Computed values

Q: What does PBEsol give for MnAu₂GeS₄ in #82 (at the lattice parameters of Ag₂MnGeS₄) (remark: doubtful: the gap is so narrow that the bands may be crossed or inverted)?
A: The theoretical band gap is 0.13 eV.

Task: estimate the HSE06 result for Al₂AsSb in #156 ((101̄0) plane strained biaxially by -3.6%, remaining dimensions unchanged).
Answer: theoretical band gap 0.88 eV

Q: What does vdW-DF-cx give for Nb₂Mg₂O₇ in #12?
A: The theoretical band gap is 3.33 eV.

Task: estimate the PBEsol result for Si₄C₃Ge in #25 (under 3 GPa).
Answer: theoretical band gap 0.00 eV

Q: What does r2SCAN+SOC give for TaScP₂ in #166?
A: The theoretical band gap is 0.00 eV.

Task: estimate the HSE06 result for Cd₃BeSe₄ in #121.
Answer: theoretical band gap 2.04 eV

Task: estimate the PBEsol result for Al₃GaBP₅ in #160.
Answer: theoretical band gap 0.90 eV

Q: What does HSE06 give for In₃ScO₆ in #187?
A: The theoretical band gap is 2.84 eV.

Q: What does r2SCAN give for Zn₆S₅Te in #8?
A: The theoretical band gap is 1.34 eV.

Q: What does SCAN give for OsLaSi₃ in #107 ((001) plane strained biaxially by -3%, remaining dimensions unchanged)?
A: The theoretical band gap is 0.00 eV.

Task: estimate the PBEsol result for indium in #166.
Answer: theoretical band gap 0.00 eV
In the lab, In (I4/mmm) shows a band gap of 0 eV (a metal, no gap).

Q: What does PBEsol give for B-V2O5 in C2/c (+4.5% biaxial strain in the (010) plane, other dimensions held)?
A: The theoretical band gap is 1.25 eV.
Experiment gives unstrained V2O5 (Pmmn) a band gap of 2.23 eV.

Q: What does LDA give for BiMgO₃ in #148 ((101̄0) plane strained biaxially by +2%, remaining dimensions unchanged)?
A: The theoretical band gap is 0.48 eV.

Q: What does HSE06 give for ZnPt₂ScLa in #119 ((001) plane strained biaxially by +1.5%)?
A: The theoretical band gap is 0.00 eV.

Q: What does LDA give for Al₃CaGe in #8 (at the lattice parameters of CaGa₃Ge)?
A: The theoretical band gap is 0.00 eV.

Q: What does HSE06 give for ZnHg₂Se₃ in #156?
A: The theoretical band gap is 0.37 eV.

Q: What does HSE06 give for L10 CoPt in P4/mmm (+2% uniaxial strain along [001])?
A: The theoretical band gap is 0.00 eV.
In the lab, unstrained CoPt (phase not stated) shows a band gap of 0 eV (metallic, no gap).

Task: estimate the DD-RSH-CAM result for BaB₂GeO₆ in #148 (uniaxially strained by +1.5% along [0001], zero transverse strain).
Answer: theoretical band gap 8.39 eV

Q: What does LC-ωPBE give for anhydrite (calcium sulphate) in #63 (under uniaxial strain of +0.8% in the [100] direction)?
A: The theoretical band gap is 13.87 eV.

Task: estimate the HSE06 result for ZrAu in P4/mmm.
Answer: theoretical band gap 0.00 eV

Task: estimate the r2SCAN+D3(BJ) result for Ti₂HgZnO₆ in #146.
Answer: theoretical band gap 2.87 eV

Task: estimate the HISS result for WPbBaO₆ in #149 (under 6 GPa).
Answer: theoretical band gap 3.34 eV

Task: estimate the HSE06 result for Si4Ge3Sn in Cm (-3% biaxial strain in the (001) plane, other dimensions held) (remark: doubtful).
Answer: theoretical band gap 0.27 eV

Q: What does rev-vdW-DF2 give for TlZnInI2Br4 in C2?
A: The theoretical band gap is 1.82 eV.